monoclinic MnPd2Co3 (C2/m) | r2SCAN+rVV10 | volume 13 Å³/atom
hexagonal Ti3Cu2In3 (P-62m), -0.8% biaxial strain parallel to (0001) | DFT-HSE06 | volume 17 Å³/atom
TeAsBr (P3m1) | HSE06+D3 | computed smallest direct gap 1.607 eV | shear modulus (Hill average) 16.62 GPa | Young's modulus (Hill average) 40.54 GPa | energy relative to the C2/m structure -22.32 meV/atom | Poisson's ratio (Hill average) 0.220
orthorhombic ordered PbGe0.75Sn0.25 (Cmm2), (100)-plane biaxial strain: +3%, cell clamped out of plane | DFT-HSE06 | density of states within about 0.2 eV of the Fermi level 0.219 states/eV per atom
trigonal BaRhTeO6 (P312) | DFT-r2SCAN | spin polarisation near the Fermi level -99.86 % | largest spin moment on one atom 0.588 μB
trigonal Cd2ZnSb2 (P3m1) | PET-MAD-S 1.6 (machine-learned potential) (remark: without LO-TO splitting) | highest zone-center phonon 149 cm-1
CsRbCaH4 (Cmcm) | DFT-HSE06 | computed smallest direct gap 4.142 eV
tetragonal CaLaLiIn (P4/nmm) | DFT-r2SCAN | volume 30 Å³/atom
rhombohedral Ga6AlN3P4 (R3m) | DFT-PBEsol | volume 16 Å³/atom
orthorhombic Ni3Sb2 (Ibam) | MACE-MPA-0 (machine-learned potential) | volume 16 Å³/atom
monoclinic Na4Y2ScInS8 (C2/m), +1% biaxial strain parallel to (100) | WC | computed band gap 1.1 eV
manganese aluminium boride MAB phase, +2% uniaxial strain parallel to [001] | DFT-PBEsol | volume 9 Å³/atom [measured: unstrained Mn2AlB2 (Cmmm): volume = 9.35 Å³/atom (diffraction)]
monoclinic ordered Ag4Al1.5Ga1.5 (Pm), ordered Pm structure with 58% unlike-atom pairs | HSE12s | computed band gap 0.0 eV
cubic FeSi2 (iron disilicide) (Fm-3m), sheared by +1.5% between the [110] and [001] axes | DFT-HSE06 | density of states within about 0.2 eV of the Fermi level 0.598 states/eV per atom | mean Fermi velocity 6.723 10⁵ m/s
orthorhombic NiPt (Amm2), -0.5% uniaxial strain parallel to [001] | CHGNet 0.3.0 (machine-learned potential) | energy relative to the unstrained cell 0.104 meV/atom | uniaxial stress, positive in tension -0.499 GPa
B1 magnesium sulphide | AM05 | hole mass (harmonic mean over directions) 0.489 m_e
orthorhombic Hf3Nb3Pt2 (Pmm2), -4.5% uniaxial strain parallel to [010] | PET-OMAD-S (machine-learned potential) | volume 18 Å³/atom
monoclinic ordered CaAuGa1.5Al0.5 (Cm), +3.6% uniaxial strain parallel to [100] | DFT-r2SCAN | computed band gap 0.0 eV
rhombohedral CuInSi2O6 (R3), +0.5% biaxial strain parallel to (0001) | DFT-r2SCAN | electron effective mass 0.37 m_e
tetragonal YMn2Co2 (I4/mmm), -0.5% biaxial strain parallel to (110) | DFT-r2SCAN (remark: doubtful) | lattice constant a 3.910 Å | lattice constant c 10.11 Å | density 6.808 g/cm³ | mean distance to the nearest neighbour 2.426 Å | shortest distance from Y to its first shell of neighbours 2.956 Å | longest distance from Y to its first shell of neighbours 3.194 Å
rhombohedral BaNiTe2O8 (R-3) | SevenNet-0 (machine-learned potential) (remark: without LO-TO splitting) | highest zone-center phonon 767 cm-1
MgPb2SnS4 (C2/m) | DFT-r2SCAN (remark: doubtful) | static dielectric constant 115
hexagonal Co6TiSi4 (P-6m2), under 8 GPa | DFT-HSE06 | computed band gap 0.0 eV
rhombohedral BaNiCu2 (R3m), -2% biaxial strain parallel to (0001) | MACE-MPA-0 (machine-learned potential) | volume 21 Å³/atom